Computed values

- O'3-NaNiO2 in C2/m: BLYP, Reuss's bound, as under hydrostatic pressure bulk modulus 89 GPa [experimental value: bulk modulus = 119.6 GPa (monoclinic Jahn-Teller distorted layered, 290 K, high-pressure neutron powder diffraction)]
- monoclinic Rb$_{3}$Ta$_{2}$AsS$_{11}$ in Cc: HSEsol volume 26.1 Å³ per atom [experimental value: volume = 25.67 Å³/atom (100 K, diffraction)]
- cyanospinel K$_{2}$Zn(CN)$_{4}$: BLYP isotropic shear modulus 5.00 GPa, isotropic Young's modulus 13.5 GPa, isotropic Poisson's ratio 0.352, elastic constant C11 23.4 GPa, elastic constant C12 11.1 GPa, elastic constant C13 11.1 GPa
- bixbyite In2O3 in Ia-3: revTPSS computed least direct gap 1.08 eV [experimental value: band gap = 2.6 eV]
- tetragonal CsAuCl$_{3}$ perovskite in I4/mmm: vdW-DF-cx lattice constant a 7.353 Å, lattice constant c 10.814 Å [experimental value: a = 7.49, c = 10.87 Å (tetragonal perovskite superlattice)]
- Ni3S2 in R32: BLYP longitudinal speed of sound 5.43 km/s, transverse speed of sound 2.89 km/s, Debye temperature 394 K
- half-Heusler TiPtSn: PET-OMat (a learned potential that was trained on PBE), at its own relaxed structure and not DFT's volume 20.2 Å³ per atom [experimental value: volume = 19.48 Å³/atom (diffraction)]
- triclinic La$_{4}$Cu$_{6}$MnS$_{10}$ in P-1: r2SCAN computed least direct gap 1.73 eV